First-principles data

RbIn2TlSe4 (P-6m2), +1% biaxial strain in the (10-10) plane by SevenNet-0 (machine-learned potential) => strain-induced change in total energy 0.835 meV/atom, average in-plane stress (tensile positive) 0.449 GPa
CaLaNb2O6 (R32) by WC => DOS within ~0.2 eV of EF 0.483 states/eV per atom
LaPdZnGe2 (I-4m2), +2% biaxial strain in the (110) plane by r2SCAN meta-GGA => DOS within ~0.2 eV of EF 0.246 states/eV per atom, strain-induced change in total energy 7.640 meV/atom, average in-plane stress (tensile positive) 3.072 GPa
PdSiGe (Pmn21) by r2SCAN meta-GGA => volume per atom 16.7 A^3/atom
PbTe (P63/mmc) by DFT (PBEsol) (remark: doubtful: differences from other cells or methods may come from unequal k-meshes, smearings or other settings) => lowest zone-centre optic mode frequency (negative when imaginary) 33.67 cm⁻¹
Sc2LaNC2 (P-3m1) by DFT-LDA => DOS within ~0.2 eV of EF 0.955 states/eV per atom
TaScO4 (I41/a) by G0W0+BSE => binding energy Eb of the lowest-energy direct exciton 0.679 eV, energy of the first bright exciton 5.405 eV, n at 589 nm including e–h interaction 2.291
ZnAg2SiO4 (I-42m) by r²SCAN+D3(BJ)-ATM => volume per atom 12.7 A^3/atom [experiment: ZnAg2SiO4 (Pc): volume = 12.98 Å³/atom (diffraction)]